We ran GFN1-xTB (tight binding) on trigonal Ge$_5$Si$_3$ (P3m1) (+0.5% biaxial strain in the (0001) plane) and found that its calculated smallest direct gap is 0.731 eV.
We ran HSE06 on orthorhombic Si$_2$P$_2$O (Cmc2$_1$) (+1% biaxial strain in the (001) plane) and found that its calculated smallest direct gap is 2.620 eV.
When rhombohedral PbTiO$_3$ (R3m) (on the lattice of BaTiO3) is calculated with GW (G0W0@PBE) (remark: doubtful: the step to a band edge, which was taken from another method's bands, may not hold here), the calculated smallest direct gap is 3.981 eV.
When trigonal GeSi$_4$C$_5$ (P3m1) (+1% biaxial strain in the (0001) plane) is calculated with PBE+D3, the calculated smallest direct gap is 2.806 eV.
We ran HSE06@PBE on trigonal InGaAlN$_3$ (P3m1) and found that its calculated smallest direct gap is 1.943 eV.
When trigonal In$_3$Al$_3$N$_5$P (P3m1) (+1.5% biaxial strain in the (0001) plane, other dimensions held) is calculated with r2SCAN0, the calculated smallest direct gap is 0.646 eV.
When rhombohedral Ge$_3$Si$_5$ (R3m) is calculated with PBE, the calculated smallest direct gap is 0.899 eV.
When monoclinic Zn$_8$S$_2$Se$_3$Te$_3$ (Pm) (-4.5% biaxial strain in the (001) plane, other dimensions held) is calculated with PBE0@PBE, the calculated smallest direct gap is 2.017 eV.
When Ca2HfPbO6 (P4/mmm) is calculated with TPSS, the calculated smallest direct gap is 1.572 eV.
We ran RPBE on Ca3AsSb (Pmm2) (-1% biaxial strain in the (001) plane) and found that its calculated smallest direct gap is 0.867 eV.
When tetragonal BaAl$_2$ZrO$_6$ (P4/mmm) is calculated with rSCAN, the calculated smallest direct gap is 2.523 eV.
We ran PBE on tetragonal NaSbO$_3$ (P4/mbm) and found that its calculated smallest direct gap is 1.536 eV. When NaSbO3 (ilmenite, R-3) is measured, the band gap is 3.6 eV.
When alarsite (AlAsO$_4$) (+3% biaxial strain in the (0001) plane) is calculated with r2SCAN, the calculated smallest direct gap is 4.420 eV.
When rutile (TiO$_2$) (+1% biaxial strain in the (001) plane) is calculated with HSE06, the calculated smallest direct gap is 3.388 eV. Measurements on unstrained TiO2 (rutile, P42/mnm) find a smallest direct gap of 3.2 eV.
We ran PBE0@PBE on orthorhombic AlB$_3$N$_4$ (Imm2) and found that its calculated smallest direct gap is 4.957 eV.
We ran r2SCAN on rhombohedral MgSiN$_2$ (R-3m) and found that its calculated smallest direct gap is 5.703 eV. As measured, MgSiN2 (Pna21) has a smallest direct gap of 6.35 eV (film, optical transmittance).
When vacancy-ordered double perovskite Rb2PtCl6 (Fm-3m) is calculated with PBE0@PBE, the calculated smallest direct gap is 3.991 eV.
When anti-CdCl2-type Cs2O (R-3m) (-1.2% biaxial strain in the (0001) plane) is calculated with PBEsol+D3(BJ), the calculated smallest direct gap is 2.085 eV. Experiment gives unstrained Cs2O (R-3m) a smallest direct gap of 2.2 eV (powder, 4.2 K, optical absorption).
When rhombohedral LiAlS$_2$ (R3m) is calculated with PBEsol, the calculated smallest direct gap is 1.555 eV.
We ran HSE06@PBE on Ru2GeSi (P21) (+1.6% uniaxial strain along [010]) (remark: doubtful: the step to a band edge, which was taken from another method's bands, may not hold here) and found that its calculated smallest direct gap is 0.303 eV. As measured, unstrained RuSi0.5Ge0.5 (alloy, P213) has a band gap of 0.2 eV (electrical transport).
We ran PBE on rhombohedral La$_4$Zr$_3$O$_{12}$ (R-3) and found that its calculated smallest direct gap is 3.993 eV.
We ran HSE06@PBE on trigonal GeSi$_5$ (P3m1) (+2% biaxial strain in the (0001) plane) and found that its calculated smallest direct gap is 0.989 eV.
When monoclinic TiPtS$_4$ (P2/m) is calculated with PBE+D3(BJ), the calculated smallest direct gap is 0.367 eV.
When hexagonal NaMgP (P6$_3$mc) (+2.25% biaxial strain in the (0001) plane) is calculated with PBE, the calculated smallest direct gap is 0.980 eV.
We ran GW (G0W0@PBE) on 4H-SiC (P63mc) (+3% uniaxial strain along [0001]) and found that its calculated smallest direct gap is 4.135 eV. When unstrained SiC (3C, F-43m) is measured, the smallest direct gap is 6.0 eV (298 K).
We ran r2SCAN on BaSrHfTiO6 (Pmmm) (+1.5% uniaxial strain along [001]) and found that its calculated smallest direct gap is 2.807 eV.
When monoclinic Y$_3$Sc$_2$InN$_6$ (P2/m) is calculated with HSEsol, the calculated smallest direct gap is 1.495 eV.
When PbFCl-type BaFBr (+2.4% uniaxial strain along [110]) is calculated with HSE06, the calculated smallest direct gap is 6.095 eV. Experiment gives unstrained BaFBr (P4/nmm) an optical gap of 7.6 eV (excitation spectrum threshold).
When a 2D sheet of InGaSe$_2$ (+0.75% biaxial strain in its plane) is calculated with PBE0@PBE, the calculated smallest direct gap is 2.849 eV.
When trigonal GeSi$_2$ (P3m1) is calculated with PBE, the calculated smallest direct gap is 0.959 eV.
When Ge2STe (Cm) (-1.5% biaxial strain in the (100) plane) is calculated with PW91, the calculated smallest direct gap is 0.674 eV.
When tetragonal HfZrTi$_2$O$_8$ (P-4m2) (-0.8% biaxial strain in the (110) plane) is calculated with HSEsol, the calculated smallest direct gap is 3.829 eV.